AlBP2 (space group Pmm2)
functional: rSCAN
harmonic mean of the directional hole effective masses: 0.540 m₀

orthorhombic ordered Zr₀.₂₅Ti₀.₇₅O₂ (space group No. 65), +3% shear strain between [100] and [010]
functional: rigid-ion Morse (force field)
lowest zone-center optical phonon frequency (negative if imaginary): 201.5 cm-1

alpha-Sn (space group No. 227)
functional: GFN1-xTB (tight binding)
empirical Vickers hardness estimate: 2.640 GPa
vL (polycrystal): 3.783 km/s
polycrystalline transverse sound velocity: 1.747 km/s
θD from the mean sound velocity: 180.1 K
observed: Debye temperature 210 K (gray); Sn (I41/amd): transverse speed of sound 1.67 km/s (polycrystal, 295 K); Sn (bct, I41/amd): Vickers hardness 5 kgf/mm² (annealed); Sn (phase not stated): longitudinal speed of sound 3.32 km/s (plate (bulk) velocity)

Sb (space group Pm-3m)
functional: GGA-PBEsol
remark: doubtful
density of states N(E) averaged over approximately EF ± 0.2 eV: 0.474 states/eV per atom